According to hybrid DFT (HSE06), Sr₂AsI in No. 166 has a calculated VBM–CBM gap of 2.10 eV.
In experiments on Cu2MnGeS4 (Pmn21), the band gap is 1.9 eV. At the hybrid DFT (HSE06) level, orthorhombic Cu₂MnGeS₄ shows a calculated VBM–CBM gap of 2.14 eV.
At the hybrid DFT (HSE06) level, Mg₃(BO₃)(OH)₂F in No. 6 shows a calculated VBM–CBM gap of 5.81 eV.
At the DFT (r2SCAN) level, manganese germanide (Mn₈Ge) in No. 69 shows a calculated VBM–CBM gap of 0.00 eV.
At the hybrid DFT (HSE06) level, Zn₂SiTe₄ in No. 82 shows a calculated VBM–CBM gap of 1.61 eV.
According to hybrid DFT (HSE06), In4Sb3P in P-43m has a calculated VBM–CBM gap of 0.32 eV.
At the hybrid DFT (HSE06) level, actinium phosphide (AcP) in No. 194 shows a calculated VBM–CBM gap of 0.97 eV.
When K2Sn2S5 (C2/c) is measured, the band gap is 2.36 eV (monoclinic). According to hybrid DFT (HSE06), potassium tin sulfide (K₂Sn₂S₅) in No. 15 has a calculated VBM–CBM gap of 2.40 eV.
Experimentally, Tl4GeS4 (phase not stated) has a band gap of 2.1 eV. According to DFT (r2SCAN), Tl₄GeS₄ in No. 9 has a calculated VBM–CBM gap of 2.08 eV.
At the hybrid DFT (HSE06) level, caesium metaphosphate (CsPO₃) in No. 14 shows a calculated VBM–CBM gap of 7.12 eV.
According to hybrid DFT (HSE06), GdB3O6 in C2/c has a calculated VBM–CBM gap of 7.27 eV.
According to hybrid DFT (HSE06), InSiS₃ in No. 1 has a calculated VBM–CBM gap of 3.58 eV.
In the lab, K2C3O3N3H (Cmcm) shows an optical gap of 4.94 eV (UV absorption cut-off edge). According to hybrid DFT (HSE06), K2C3O3N3H in Cmcm has a calculated VBM–CBM gap of 5.89 eV.
At the hybrid DFT (HSE06) level, InSbS₃ in No. 11 shows a calculated VBM–CBM gap of 1.39 eV.
At the DD-r2SCANH with spin-orbit coupling level, SrTi(BO₃)₂ in No. 148 shows a calculated VBM–CBM gap of 6.11 eV.
According to r2SCAN+rVV10, cubic Ca₃PCl₃ has a calculated VBM–CBM gap of 2.11 eV.
According to hybrid DFT (HSE06), alpha-BaZr(PO4)2 in C2/m has a calculated VBM–CBM gap of 6.21 eV.
According to DFT (r2SCAN), vanadium iron cobalt silicide (VFeCoSi) in No. 216 has a calculated VBM–CBM gap of 0.00 eV.
At the hybrid DFT (HSE06) level, AlPS4 in P222 shows a calculated VBM–CBM gap of 3.67 eV.
At the hybrid DFT (HSE06) level, anti-K2NiF4-type Ba₄Bi₂O shows a calculated VBM–CBM gap of 1.05 eV.
According to hybrid DFT (HSE06), U₃O₈(OH)₂ in No. 2 has a calculated VBM–CBM gap of 4.03 eV.
According to hybrid DFT (HSE06), sodium calcium uranium oxide (Na₆Ca₃U₂O₁₂) in No. 5 has a calculated VBM–CBM gap of 3.79 eV.
At the hybrid DFT (HSE06) level, titanium tin oxide (Ti₃SnO₈) in No. 65 shows a calculated VBM–CBM gap of 3.36 eV.
At the HSE06+D3 level, PbB2Se4 in I422 shows a calculated VBM–CBM gap of 2.58 eV.
At the r2SCAN+rVV10 level, ZnAl2GeN4 in I-42m shows a calculated VBM–CBM gap of 3.37 eV.
According to hybrid DFT (HSE06), Li3BN2 in P42/mnm has a calculated VBM–CBM gap of 4.67 eV.
At the DFT (r2SCAN) level, Ca3Si2O7 in P21/c shows a calculated VBM–CBM gap of 5.09 eV.
At the r2SCAN+rVV10 level, HgZn2S3 in Fdd2 shows a calculated VBM–CBM gap of 1.45 eV.
At the hybrid DFT (HSE06) level, Sr₅B₄SeO₁₄ in No. 128 shows a calculated VBM–CBM gap of 4.23 eV.
According to HSE06+D3, Ca(H₂PO₄)₂·H₂O in No. 2 has a calculated VBM–CBM gap of 7.55 eV.
At the DFT (r2SCAN) level, calcium magnesium sulfide (CaMgS₂) in No. 166 shows a calculated VBM–CBM gap of 3.20 eV.
At the hybrid DFT (HSE06) level, dimanganese silicate (Mn₂SiO₄) in No. 62 shows a calculated VBM–CBM gap of 3.78 eV.